First-principles data

With DFT-r2SCAN, we obtain for cubic TiNb15 in #221 (+2.4% biaxial strain parallel to (110), zero out-of-plane strain) a mean distance to the nearest neighbour of 2.872 Å, a shortest distance from Ti to its first shell of neighbours of 2.905 Å and a longest distance from Ti to its first shell of neighbours of 2.936 Å.

With evGW0@r2SCAN, we obtain for monoclinic CsAlS2 in #15 (ε_[010] = -1.5%, uniaxial) a calculated smallest direct gap of 5.665 eV.

Calculations on Pd7Cd in Fm-3m (+2.4% biaxial strain in the (110) plane, other dimensions held) with DFT-r2SCAN yield a mean distance to the nearest neighbour of 2.790 Å, a shortest distance from Cd to its first shell of neighbours of 2.790 Å and a longest distance from Cd to its first shell of neighbours of 2.857 Å.

With PET-OMAD-S (machine-learned potential), we obtain for orthorhombic Li2ZnGeSe4 in #31 an energy of formation of -0.7 eV per atom.

With PBEsol+DMFT, we obtain for hexagonal Ti4CdSb in #187 a largest lasting moment of a d shell in the paramagnet of 0.335 μB, a largest instantaneous moment of a d shell of 1.739 μB and a mass enhancement of the quasiparticles of 1.307.

Calculations on tetragonal MoPt3Cu2 in #123 (+1% equibiaxial strain in (001)) with EAM (force field) yield a volume of 14 Å³ per atom.

Calculations on NaBaLaBr6 in P3 with MACE-MPA-0 (machine-learned potential) yield an elastic constant C44 of 16.90 GPa, a Poisson's ratio (Hill average) of 0.303, a longitudinal speed of sound in a polycrystal of 3.125 km/s, a transverse speed of sound in a polycrystal of 1.662 km/s and an elastic Debye temperature of 175.4 K.

With DFT (LDA), we obtain for IrCu2Al4 in Cmmm a density of states within about 0.2 eV of the Fermi level of 0.246 states/eV per atom.

Calculations on tetragonal BaCaPt in #129 with DFT-PBEsol yield a bulk modulus of 38 GPa.

Calculations on trigonal NbVS2Se2 in #164 with DFT (LDA) yield a calculated band gap of 0.0 eV.

Calculations on Ru2BC in P-6m2 with DFT-PBEsol yield a calculated band gap of 0.0 eV.

Calculations on rhombohedral Al2Pt3Cu2 in #160 with PET-OMat-S (machine-learned potential) (remark: without LO-TO splitting) yield a top optical phonon of 381 cm⁻¹.

Calculations on tetragonal Sc2Ag in #139 with DFT-PBEsol yield a density of states within about 0.2 eV of the Fermi level of 1.916 states/eV per atom and a mean Fermi velocity of 1.962 10⁵ m/s.

With DFT-r2SCAN, we obtain for rosiaite-type PbSb2O6 a volume of 15 Å³ per atom. In the lab, it shows a volume of 14.54 Å³/atom (diffraction).

With PET-OMat-S (machine-learned potential), we obtain for NdNi4Cu in Cmmm (+1.5% biaxial strain in the (001) plane, other dimensions held) an energy relative to the unstrained cell of 5.793 meV/atom and a mean in-plane stress, positive in tension of 4.207 GPa.

Calculations on orthorhombic ordered Mg0.75Zn0.25O in #47 (+2% equibiaxial strain in (100)) with DFT (LDA) yield a calculated band gap of 3.1 eV.